Simulation summary

When tetragonal RbKMgCl4 [#107] is calculated with DFT (r2SCAN), the volume is 28.1 Å³/atom.
We ran DFT (PBEsol) on hexagonal molybdenum mononitride [#194] (-0.75% [0001] uniaxial strain) and found that its volume is 9.8 Å³/atom. Measurements on unstrained MoN (P63mc) find a volume of 10.01 Å³/atom (diffraction).
When orthorhombic Mg2CdZnTe3Se [#25] is calculated with DFT-LDA, the volume is 29.8 Å³/atom.
When monoclinic TeSe2 [#5] (biaxially strained by -1.5% in the (010) plane) is calculated with r²SCAN+D3(BJ), the volume is 28.5 Å³/atom.
When orthorhombic BaAuAgSn2 [#22] is calculated with DFT (PBEsol), the volume is 25.9 Å³/atom.
When cubic GeSi5N8 [#216] (-0.8% [111] uniaxial strain) is calculated with hybrid DFT (HSE06), the volume is 8.4 Å³/atom.
When monoclinic dilead trioxide [#14] (at a pressure of 4 GPa) is calculated with DFT (PBEsol), the volume is 14.8 Å³/atom. In experiments on Pb2O3 (P21/c) at ambient pressure, the volume is 15.28 Å³/atom (diffraction).
When orthorhombic zinc germanium dinitride (biaxially strained by +0.75% in the (001) plane) is calculated with DFT (PBEsol), the volume is 11.4 Å³/atom. In the lab, unstrained ZnGeN2 (Pna21) shows a volume of 11.40 Å³/atom (diffraction).
When rhombohedral Cd6ZnS7 [#160] is calculated with DFT (PBEsol), the volume is 23.9 Å³/atom.
We ran DFT (r2SCAN) on cubic Zn3HgS4 [#215] and found that its volume is 21.0 Å³/atom.
When orthorhombic BeCdSeTe [#25] (biaxially strained by +0.5% in the (100) plane) is calculated with r²SCAN+D3(BJ), the volume is 25.2 Å³/atom.
We ran MACE-MPA-0 (machine-learned potential) on rhombohedral Sr2PtAu3 [#166] and found that its volume is 22.5 Å³/atom.
We ran r²SCAN+D3(BJ) on monoclinic PNO2F6 [#12] (at a pressure of 1 GPa) and found that its volume is 11.1 Å³/atom.
We ran DFT (PBEsol) on orthorhombic Ba2ZnO3 [#71] and found that its volume is 17.3 Å³/atom. As measured, Ba2ZnO3 (C2/c) has a volume of 17.36 Å³/atom (diffraction).
When cubic ScTiFe4 [#216] is calculated with SevenNet-0 (machine-learned potential), the volume is 13.5 Å³/atom.
When orthorhombic MgIr3 [#44] (at a pressure of 12 GPa) is calculated with hybrid DFT (HSE06), the volume is 13.7 Å³/atom.